orthorhombic Ag3Sn: theory against experiment

Density
- calculated, r2SCAN+rVV10: 9.95 g/cm³
- calculated, GGA-PBEsol: 10.11 g/cm³
- calculated, GGA-PBE: 9.454 g/cm³
- calculated, r²SCAN: 9.754 g/cm³
- experiment: 9.83 g/cm³ (aged filings)
- experiment: 9.93 g/cm³ (Cu3Ti type (oP8))

Formation energy
- calculated, GGA-PBE: -0.024 eV/atom
- calculated, LDA: -0.037 eV/atom
- calculated, GGA-PBEsol: -0.052 eV/atom
- calculated, optB88-vdW: 0.006 eV/atom
- calculated, MACE-MPA-0 (machine-learned potential): -0.024 eV/atom
- calculated, r2SCAN-L: 0.02 eV/atom
- calculated, r2SCAN+rVV10: -0.001 eV/atom
- calculated, r²SCAN: 0.019 eV/atom
- calculated, PET-OMat-S (machine-learned potential): -0.024 eV/atom
- calculated, MS-B86bl: -0.059 eV/atom
- calculated, RPA@r2SCAN: -0.015 eV/atom
- calculated, HSE: -0.031 eV/atom
- calculated, PET-OMAD-S (machine-learned potential): -0.047 eV/atom
- calculated, SevenNet-l3i5 (machine-learned potential): -0.023 eV/atom
- experiment: -18.8 kJ/mol, or -0.0486 eV per atom (formation enthalpy, extrapolated from measurements at 327 to 427 K, at 298 K, by electromotive force measurements)

Superconducting temperature
- calculated, r²SCAN: 0 K
- calculated, anisotropic Eliashberg theory in r2SCAN: 0 K
- calculated, isotropic Eliashberg theory in r2SCAN: 0 K
- calculated, PBEsol + spin-orbit coupling: 0 K
- experiment: 1.36 K